Formula  Space group  System  Theory  Remark  Result  measured
NiW2  Fm-3m  -  PBEsol  -  ρ 15.18 g cm⁻³; average distance from each atom to its closest neighbor 2.474 angstrom; a-axis length 5.714 angstrom; mean distance between the tungsten site and the 4 closest atoms 2.474 angstrom  -
zinc blende GaP  -  -  PBE  -  ρ 4.012 g cm⁻³; average distance from each atom to its closest neighbor 2.383 angstrom; a-axis length 5.504 angstrom; shortest distance between gallium and a neighbouring atom 2.383 angstrom  density = 4.1 g/cm³ (cubic, 293 K), a = 5.451 Å (powder X-ray diffraction)
rhodochrosite (manganese carbonate)  -  -  PBEsol  not the ground state  ρ 3.782 g cm⁻³; average distance from each atom to its closest neighbor 1.469 angstrom; a-axis length 4.757 angstrom; c 15.45 angstrom; mean distance between the manganese site and the 6 closest atoms 2.173 angstrom  density = 3.6 g/cm³ (rhodochrosite, mean specific gravity of gem material), a = 4.75, c = 15.65 Å (G0_1 (calcite type))
cubic Laves phase Al<sub>2</sub>La  -  -  r²SCAN  -  ρ 4.777 g cm⁻³; average distance from each atom to its closest neighbor 3.038 angstrom; a-axis length 8.125 angstrom; mean distance between the aluminum site and the 6 closest atoms 2.873 angstrom  density = 4.74 g/cm³ (X-ray density), a = 8.12 Å (Cu2Mg type (C15))
Al<sub>8</sub>Te<sub>2</sub>Se<sub>5</sub>S  Pm  -  PBE+D3(BJ)  -  ρ 3.612 g cm⁻³; average distance from each atom to its closest neighbor 2.460 angstrom; a-axis length 6.553 angstrom; unit cell dimension b 3.797 angstrom; c 16.59 angstrom; angle between the a and c axes of the conventional cell 90.45 °  -
TaNbN2  P-6m2  -  PBEsol  -  ρ 11.77 g cm⁻³; average distance from each atom to its closest neighbor 2.215 angstrom  -
Sn<sub>2</sub>Ge<sub>5</sub>Pb  P3m1  -  PBEsol  -  ρ 6.042 g cm⁻³; average distance from each atom to its closest neighbor 2.538 angstrom; a-axis length 4.268 angstrom; c 14.07 angstrom; mean distance between the lead site and the 4 closest atoms 2.728 angstrom  -
Nb<sub>2</sub>O<sub>5</sub>  Pmm2  -  PBEsol  -  ρ 5.157 g cm⁻³; average distance from each atom to its closest neighbor 1.907 angstrom; a-axis length 3.795 angstrom; unit cell dimension b 7.301 angstrom; c 6.178 angstrom; average distance from the Nb site to its first coordination shell 1.991 angstrom  Nb2O5 (phase not stated): density = 4.55 g/cm³
PbHgSSe  Pmm2  -  PBEsol  -  ρ 8.544 g cm⁻³; average distance from each atom to its closest neighbor 2.742 angstrom; a-axis length 4.237 angstrom; unit cell dimension b 5.666 angstrom; c 4.201 angstrom; mean distance between the mercury site and the 2 closest atoms 2.620 angstrom  -
Nb3MoS8  P-6m2  -  PBE+D3(BJ)  -  ρ 4.754 g cm⁻³; average distance from each atom to its closest neighbor 2.449 angstrom; a-axis length 3.263 angstrom; c 23.91 angstrom; mean distance between the niobium site and the 6 closest atoms 2.457 angstrom  -
PbZnS<sub>2</sub>  P-6m2  -  rev-vdW-DF2  -  ρ 4.941 g cm⁻³; average distance from each atom to its closest neighbor 2.466 angstrom; a-axis length 3.885 angstrom; mean distance between the lead site and the 3 closest atoms 2.687 angstrom  -
CaF2-type CoSi<sub>2</sub>  -  -  PBE  -  ρ 4.970 g cm⁻³; average distance from each atom to its closest neighbor 2.320 angstrom; a-axis length 5.358 angstrom; mean distance between the cobalt site and the 8 closest atoms 2.320 angstrom  density = 4.95 g/cm³ (cubic), a = 5.367 Å (CaF2 type (C1), X-ray diffraction)
HfTa<sub>2</sub>N<sub>3</sub>  P-3m1  -  PBE  -  ρ 14.59 g cm⁻³; average distance from each atom to its closest neighbor 2.223 angstrom; a-axis length 3.151 angstrom; c 7.709 angstrom; mean distance between the tantalum site and the 6 closest atoms 2.219 angstrom  -
InAlNBr  R3m  -  rev-vdW-DF2  -  ρ 4.608 g cm⁻³; average distance from each atom to its closest neighbor 2.129 angstrom; a-axis length 3.561 angstrom; c 23.20 angstrom; mean distance between the indium site and the 3 closest atoms 2.180 angstrom  -
BiSbSe<sub>4</sub>  Cmmm  -  PBEsol  -  ρ 6.014 g cm⁻³; average distance from each atom to its closest neighbor 2.736 angstrom; a-axis length 9.077 angstrom; unit cell dimension b 9.136 angstrom; c 4.306 angstrom; mean distance between the antimony site and the 6 closest atoms 2.728 angstrom  -
Rb<sub>6</sub>InAlO<sub>6</sub>  Cm  -  PBE  -  ρ 4.071 g cm⁻³; average distance from each atom to its closest neighbor 2.296 angstrom; a-axis length 7.436 angstrom; unit cell dimension b 11.88 angstrom; c 7.090 angstrom; angle between the a and c axes of the conventional cell 102.1 °  -
WNb  P2<sub>1</sub>/m  -  PBEsol  -  ρ 13.98 g cm⁻³; average distance from each atom to its closest neighbor 2.752 angstrom; a-axis length 2.776 angstrom; unit cell dimension b 4.514 angstrom; c 5.325 angstrom; angle between the a and c axes of the conventional cell 99.91 °  -
MoSnTe<sub>4</sub>  P3m1  -  r2SCAN+rVV10  -  ρ 6.873 g cm⁻³; average distance from each atom to its closest neighbor 2.838 angstrom; a-axis length 3.851 angstrom; c 13.64 angstrom; mean distance between the molybdenum site and the 6 closest atoms 2.782 angstrom  -
Al3InP4  P-43m  -0.5% biaxial strain in the (001) plane  PBEsol  -  ρ 3.091 g cm⁻³; average distance from each atom to its closest neighbor 2.391 angstrom; smallest first-neighbour distance of aluminum 2.374 angstrom; first-shell Al bond distance (max.) 2.374 angstrom; out-of-plane strain normal to (001) 0.533 %  -
Ba<sub>2</sub>CaIrO<sub>6</sub>  Fm-3m  +1.6% uniaxial strain along [001]  PBE  not the ground state  ρ 6.580 g cm⁻³; average distance from each atom to its closest neighbor 2.188 angstrom; smallest first-neighbour distance of calcium 2.266 angstrom; first-shell Ca bond distance (max.) 2.327 angstrom; ⟨ε<sub>⊥</sub>⟩ -0.338 %  -
CsV2P2  I4/mmm  -  PBE  -  ρ 4.211 g cm⁻³; average distance from each atom to its closest neighbor 2.638 angstrom; a-axis length 3.939 angstrom; c 15.08 angstrom; mean distance between the vanadium site and the 4 closest atoms 2.370 angstrom  -
ZrTa<sub>2</sub>IrCo<sub>8</sub>  Cm  -  PBE  -  ρ 12.21 g cm⁻³; average distance from each atom to its closest neighbor 2.563 angstrom; a-axis length 9.044 angstrom; unit cell dimension b 5.249 angstrom; c 6.399 angstrom; angle between the a and c axes of the conventional cell 90.33 °  -
Ta2VN3  P-6m2  -  PBE  -  ρ 12.27 g cm⁻³; average distance from each atom to its closest neighbor 2.172 angstrom; a-axis length 2.901 angstrom; c 8.446 angstrom; mean distance between the tantalum site and the 6 closest atoms 2.218 angstrom  -
Sb<sub>3</sub>Al<sub>4</sub>P<sub>4</sub>As<sub>3</sub>  R3m  -  PBE  -  ρ 3.979 g cm⁻³; average distance from each atom to its closest neighbor 2.482 angstrom; a-axis length 3.932 angstrom; c 76.86 angstrom; mean distance between the antimony site and the 4 closest atoms 2.877 angstrom  -